Simulation summary

L10 CoPt, -0.5% uniaxial deformation along [001] by HSE06 → calculated band gap 0.00 eV [measured: unstrained CoPt (phase not stated): band gap = 0 eV (metallic, no gap)]
monoclinic Pb2Sn2HgS5 (Cm), Cm configuration, 50% heteroatomic pairs by HSE06 → calculated band gap 1.12 eV
monoclinic In3Al5PAs7 (Pm) by SCAN+rVV10 → electron effective mass 0.11 m_e
η-AuSn4 (Ccce) by PBEsol → volume 24.9 Å³/atom [measured: AuSn4 (Aea2): volume = 24.84 Å³/atom (diffraction)]
K3In2Br5 (I4/mmm), -2.4% biaxial strain in the (100) plane by evGW@r²SCAN → calculated band gap 3.25 eV
Co2Si-type dinickel germanide by LDA (VWN) → density of states within about 0.4 eV of the Fermi level 0.461 states/eV per atom
orthorhombic Co2Ge (dicobalt germanide) (Pnma), +1.6% uniaxial deformation along [010] by r2SCAN → density of states within about 0.4 eV of the Fermi level 0.761 states/eV per atom, spin polarisation near the Fermi level -42.65 %, largest spin moment on one atom 1.146 μB
Ag2AuAl (P4/mmm) by PET-OMAD-S (machine-learned potential) → formation energy -0.08 eV/atom
monoclinic Al2SnGeO7 (Cm) by SG4 → volume 11.5 Å³/atom
monoclinic C34H16 (P2_1/c), ε_biax = -2.25% in the (001) plane, all other strains zero by r²SCAN+rVV10 → electron effective mass 1.10 m_e
trigonal In4Ga2Te3Se3 (P3m1), +2.4% biaxial strain parallel to (0001) by vdW-DF (remark: doubtful: the gap is so narrow that the bands may be crossed or inverted) → calculated smallest direct gap 0.059 eV
triclinic Hg2Cd2S2TeSe (P1) by N12 (remark: doubtful: it includes the strain energy of another functional's geometry) → energy relative to the R3m order -6.459 meV/atom
rhombohedral Mg2YPO6 (R3) by r2SCAN (remark: doubtful) → hole mass (harmonic mean over directions) 5.899 m_e
CsTlVF2Br4 (I-4m2) by WC (remark: doubtful: it includes the strain energy of another functional's geometry) → formation energy -1.68 eV/atom
tetragonal V3WC4 (P4/mmm) by HSE06 → calculated band gap 0.00 eV
trigonal Ba3FeSn2O9 (P-3m1), +0.8% uniaxial deformation along [11-20] by HSE06 → largest spin moment on one atom 3.825 μB